Computed values

formula  symmetry  system  method  remark  result  experimental value
plutonium  Fm-3m  -  DFT-PBEsol  not the ground state  mass density 19.45 g/cm³; average nearest-neighbor distance ⟨d_NN⟩ 3.089 angstrom; cell parameter a 4.368 angstrom; shortest distance between plutonium and a neighbouring atom 3.089 angstrom  Pu (P21/m): density = 19.81 g/cm³ (298 K, X-ray density)
Al5As3Se3  Pmm2  at 0.5 gigapascals  DFT-r2SCAN  -  atomic volume 24 Å³ per atom  -
NaTiSe2  C2/c  -  PET-OMat-S (machine-learned potential)  -  K_0 15 GPa  -
CeCuCd  P-62m  -  DFT-PBEsol  -  atomic volume 21 Å³ per atom  -
InGa6P5As2  R3m  -  DFT-PBEsol  -  formation energy per atom -0.3 eV per atom  -
Mo2Ru3  I4/mmm  -  DFT-PBEsol  -  formation energy per atom 0.3 eV per atom  -
Sc3Ni  Cmcm  -  MACE-MPA-0 (machine-learned potential)  -  formation energy per atom -0.3 eV per atom  -
Cu12Ga3Ge  Fmm2  -  AM05  -  density of states within about 0.4 eV of the Fermi energy 0.296 states/eV per atom  -
Be2Zn5S4Se3  R3m  -  PET-MAD-S 1.6 (machine-learned potential)  -  C44 34.09 GPa; Poisson's ratio (Voigt–Reuss–Hill average) 0.280; aggregate compressional wave velocity V_P 5.312 km/s; transverse sound velocity v_t of the polycrystalline aggregate 2.937 km/s; elastic Debye temperature θ_D 362.7 K  -
Ir3PtAl4  P2/m  -  PET-MAD-S 1.6 (machine-learned potential)  without LO-TO splitting  highest Γ-point phonon frequency 365 cm⁻¹  -
Y2RuZnC  P4/mmm  -  DFT-r2SCAN  -  formation energy per atom -0.5 eV per atom  -
HfV6Mn2  C2/m  -  HISS  -  calculated bandgap energy 0.0 eV  -
NiFe  Pm-3m  -  r2SCAN+rVV10  -  net spin moment 1.9 μB/atom  NiFe (alloy, Fm-3m): saturation moment per atom = 1.64 μB (magnetic induction)
GeSi5  P-3m1  uniaxial strain ∥ [0001]: +2%, transverse dimensions constant  DFT-PBEsol  -  lowest zone-center optical phonon frequency (negative if imaginary) 55.08 cm⁻¹  -
Y2AlSi  Amm2  -  MACE-MPA-0 (machine-learned potential)  -  atomic volume 23 Å³ per atom  -
SrTe3  P-421m  -  DFT-HSE06  -  atomic volume 33 Å³ per atom  -
PoBiBr  P3m1  -  PBE0  -  calculated bandgap energy 1.7 eV  -
Mg2Sc6O  Fm-3m  -  DFT-HSE06  without LO-TO splitting  highest Γ-point phonon frequency 346 cm⁻¹  -
MgMnGe  P4/nmm  -  PET-OMat-S (machine-learned potential)  -  formation energy per atom -0.2 eV per atom  -
Cd6TeSe5  P1  -  DFT-PBEsol  -  cell parameter a 4.278 angstrom; unit-cell parameter b 7.344 angstrom; cell length c 10.71 angstrom; mass density 6.432 g/cm³; average nearest-neighbor distance ⟨d_NN⟩ 2.665 angstrom  -
CrPt3Se8  C2/m  -  vdW-DF-cx  -  density of states within about 0.4 eV of the Fermi energy 0.268 states/eV per atom; spin polarization near the Fermi level 16.45 %; highest spin magnetic moment among all atomic sites 2.794 μ_B  -
Ru4CuAl3  R-3m  -  DFT-PBEsol  -  density of states within about 0.2 eV of the Fermi energy 1.002 states/eV per atom  -
Ta2TiMo5  I4/mmm  -  PET-MAD-S 1.6 (machine-learned potential)  -  C44 56.19 GPa; Poisson's ratio (Voigt–Reuss–Hill average) 0.325; aggregate compressional wave velocity V_P 4.873 km/s; transverse sound velocity v_t of the polycrystalline aggregate 2.481 km/s; elastic Debye temperature θ_D 326.6 K  -
SnTiH6  Fm-3m  -  DFT (LDA)  -  K_0 40 GPa  -